{"compound": "AuGaTe2", "space_group": "I-42d", "system": "+3.6% uniaxial strain along [110]", "method": "MACE-MPA-0 (machine-learned potential)", "energy relative to the unstrained structure [meV/atom]": 5.001, "uniaxial tensile stress (negative in compression) [GPa]": 1.426}
{"compound": "intermetallic BaCu₂Bi₂", "space_group": "#129", "method": "PBEsol", "remark": "without LO-TO splitting", "top zone-centre optical mode [1/cm]": 161}
{"compound": "V₄InSiC₂", "space_group": "#187", "method": "LDA", "density of electronic states g(E) within roughly 0.2 eV on either side of the Fermi level [states/eV per atom]": 0.621}
{"compound": "BaCaZnP₂ (barium calcium zinc phosphide)", "space_group": "#36", "method": "PBEsol", "lowest Γ-point phonon frequency excluding acoustic modes (imaginary reported as negative) [1/cm]": 67.17}
{"compound": "intermetallic Zr₂Ru", "space_group": "#139", "method": "PET-OMAD-S (machine-learned potential)", "atomic volume [Å³/atom]": 18}
{"compound": "Al₅P₂As₃", "space_group": "#119", "system": "+1% biaxial strain in the (110) plane", "method": "PBEsol", "remark": "without LO-TO splitting", "top zone-centre optical mode [1/cm]": 437}
{"compound": "LuAuGe (lutetium gold germanide)", "space_group": "#186", "system": "+1% uniaxial strain along [1-100]", "observed": "unstrained LuAuGe (P63mc): a = 4.378, c = 7.114 Å (diffraction)", "method": "PBEsol", "lattice parameter a [Å]": 4.408, "lattice constant c [Å]": 7.011, "density [g/cm3]": 12.61, "average distance from each atom to its closest neighbor [Å]": 2.708, "shortest Lu nearest-neighbour distance [Å]": 2.901, "longest Lu–neighbour distance in the first coordination sphere [Å]": 3.506}
{"compound": "infinite-layer SrCuO₂", "space_group": "#123", "system": "+4.5% shear strain between [110] and [001]", "method": "PET-OMAD-S (machine-learned potential)", "energy relative to the unstrained structure [meV/atom]": 3.958, "tangential stress [GPa]": 2.225}
{"compound": "Hf4AlSiC2", "space_group": "P-6m2", "system": "on the lattice of Ti4AlSiC2", "method": "r2SCAN", "intrinsic resistivity at 300 K [μΩ cm]": 15}
{"compound": "intermetallic SrAu₅", "space_group": "#216", "method": "HSE12s", "remark": "doubtful", "density of electronic states g(E) within roughly 0.2 eV on either side of the Fermi level [states/eV per atom]": 0.311}
{"compound": "scandium monosulphide", "space_group": "#187", "system": "on the lattice of ScSe", "method": "HSE06", "density of electronic states g(E) within roughly 0.2 eV on either side of the Fermi level [states/eV per atom]": 1.213, "⟨v_F⟩ [10⁵ m/s]": 2.621}
{"compound": "fcc iridium", "space_group": "#225", "method": "WC", "density of electronic states g(E) within roughly 0.2 eV on either side of the Fermi level [states/eV per atom]": 0.920, "⟨v_F⟩ [10⁵ m/s]": 7.886}
{"compound": "Li2MgPbSe3S", "space_group": "P1", "method": "PBEsol", "remark": "without LO-TO splitting", "top zone-centre optical mode [1/cm]": 383}
{"compound": "Mg2ZnCu3", "space_group": "R-3m", "method": "HSE06", "lowest Γ-point phonon frequency excluding acoustic modes (imaginary reported as negative) [1/cm]": 95.37}
{"compound": "AlSiP", "space_group": "R3m", "system": "+2.25% biaxial strain in the (11-20) plane, other dimensions held", "method": "PBEsol", "calculated E_g^dir [eV]": 1.617}
{"compound": "Be5Hf", "space_group": "P6/mmm", "method": "r2SCAN", "enthalpy of formation [eV/atom]": -0.3}